Computed values

SrAg$_3$Al$_2$ in P6/mmm, uniaxially strained by +3% along [0001], zero transverse strain by HLE17 => D(E) averaged from about 0.2 eV below to about 0.2 eV above E$_F$ 0.490 states/eV per atom
B2 CoGa in Pm$\bar{3}$m by N12-SX => calculated E$_{gap}$ 0.00 eV
Nb$_2$WReS$_8$ in Pm by rVV10 => D(E) averaged from about 0.4 eV below to about 0.4 eV above E$_F$ 0.294 states/eV per atom, energy relative to the Pmm2 ordering with 0% unlike pairs -95.33 meV atom⁻¹
γ-Ni$_2$SiO$_4$, +3% biaxial strain parallel to (001) by GGA-PBEsol => magnetic moment per atom 0.57 Bohr magnetons per atom
MnFe$_5$Co$_2$ in Pmmm, cell parameters taken from MnFe$_5$Pd$_2$ by r²SCAN => D(E) averaged from about 0.2 eV below to about 0.2 eV above E$_F$ 0.630 states/eV per atom, spin polarisation near the Fermi level -55.35 %, maximum atom-resolved spin moment 3.673 μ_B
TaNbAu$_8$ in P4/m by r²SCAN => calculated density 17.70 g cm⁻³, avg. NN distance r$_{NN}$ 2.835 Å, lattice parameter along the a axis 6.408 Å, cell length c 4.227 Å, mean distance between the niobium site and the 12 closest atoms 2.902 Å
Sc$_5$Co in C2/m by PET-OMat-S (machine-learned potential) => formation energy from the elements -0.10 eV per atom
SrCa5Pt3Li3 in Cm, at 2 GPa by r2SCAN+SOC (remark: doubtful: the average over energy may be far from the value at the Fermi level itself, and can even change the other way) => D(E) averaged from about 0.4 eV below to about 0.4 eV above E$_F$ 0.524 states/eV per atom
WIr$_3$Co$_2$ in C2/m, uniaxial [001] strain of -0.75% by PBEsol+DMFT => maximum long-time d-shell magnetic moment in the paramagnetic phase 0.458 μ_B, largest equal-time local magnetic moment of any d shell 1.542 μ_B, QP mass enhancement 1.448
AgAlO$_2$ in P6$_3$/mmc, shear strain of +4.5% between the [0001] and [11$\bar{2}$0] directions by HSE => electron band mass 0.51 m₀
Ba$_2$La$_2$Cu$_2$Se$_3$S$_3$ in Pm, under biaxial strain of +4.5% in the (001) plane, other dimensions fixed by r²SCAN => electron band mass 0.63 m₀
C$_2$HCl$_5$ in Pnma, at a pressure of 0.5 GPa by LDA => electron band mass 2.18 m₀
TiSi$_2$O$_6$ in C222, at a pressure of 5 GPa by GGA-PBEsol (remark: doubtful) => electron band mass 2.80 m₀
La$_2$YBiTe$_2$ in Imm2, uniaxial [001] strain of +1.2% by r2SCAN+SOC => D(E) averaged from about 0.2 eV below to about 0.2 eV above E$_F$ 0.552 states/eV per atom
RuAl$_2$ in Fddd, +1% biaxial strain parallel to (001) by PBEsol+DMFT => calculated E$_{gap}$ 0.00 eV; vs experiment: unstrained RuAl2 (Fddd): band gap = 0.3 eV (polycrystal, 95% dense, Arrhenius fit of resistivity above 500 K)
Ga3Al2N3As2 in Cm by SevenNet-l3i5 (machine-learned potential) => formation energy from the elements -0.38 eV per atom
Cs$_2$NaScCl$_6$ double perovskite in Fm$\bar{3}$m, -2% biaxial strain parallel to (001) by GGA-PBEsol (remark: doubtful) => hole effective mass (harmonic mean over directions) 1.536 m₀
La$_2$NiAlO$_6$ in R$\bar{3}$ by GGA-PBEsol => magnetic moment per atom 0.10 Bohr magnetons per atom
SmTlTe$_2$ in R$\bar{3}$m by PET-OMat-S (machine-learned potential) => atomic volume 36.4 Å3/atom
Ag$_2$MgGeS$_4$ in I$\bar{4}$2m, cell parameters taken from K$_2$MgGeS$_4$ by HSE => calculated smallest direct gap 1.883 eV
B2 TiRu in Pm-3m, -1.5% uniaxial strain along [111], other dimensions held by WC => D(E) averaged from about 0.2 eV below to about 0.2 eV above E$_F$ 0.264 states/eV per atom, average Fermi velocity 6.816 10⁵ m/s, energy relative to the unstrained structure 3.605 meV atom⁻¹, uniaxial stress (tension positive) -5.571 GPa
Zn$_4$S$_2$SeTe in I$\bar{4}$2m by PET-MAD-S 1.6 (machine-learned potential) => atomic volume 22.5 Å3/atom
Cd5Pb2S6Se in R3m by r²SCAN => hole effective mass (harmonic mean over directions) 1.564 m₀
Rh3Ni5 in I-4m2 by r²SCAN (remark: doubtful) => modulus of rigidity (Hill average) 104.8 GPa, VRH-averaged elastic modulus E 271.9 GPa, C$_{11}$ 306.5 GPa, C$_{12}$ 189.3 GPa, C$_{13}$ 175.3 GPa, C$_{33}$ 314.8 GPa
Ti$_4$AuC$_2$As in P$\bar{6}$m2, uniaxial [11$\bar{2}$0] strain of +1.5% by r²SCAN => atomic volume 13.7 Å3/atom
NaCuI$_6$ in P$\bar{1}$, cell parameters taken from NaAuI$_6$ by GGA-PBEsol => Debye temperature from elastic constants 90.60 K
Mn$_2$Fe$_5$Ni$_3$ in P2/m by optPBE-vdW (remark: doubtful) => magnetic moment per atom 0.92 Bohr magnetons per atom
TaCu2 in I4/mmm by MS2 => atomic volume 13.3 Å3/atom
C in Cmcm by GGA-PBEsol => atomic volume 6.1 Å3/atom; vs experiment: C (Fd-3m): volume = 5.67 Å³/atom (323 K, diffraction)
Sr2Y2O2S3 in C2/m by MACE-MPA-0 (machine-learned potential) => B$_0$ 44 GPa
W2P3 in C2/m by PET-OMAD-S (machine-learned potential) (remark: without LO-TO splitting) => highest phonon wavenumber at q = 0 (without LO–TO splitting) 466 cm⁻¹
Sr$_3$IrO$_6$ in Fm$\bar{3}$m, cell parameters taken from Ba$_3$IrO$_6$ by TPSS => magnetic moment per atom 0.30 Bohr magnetons per atom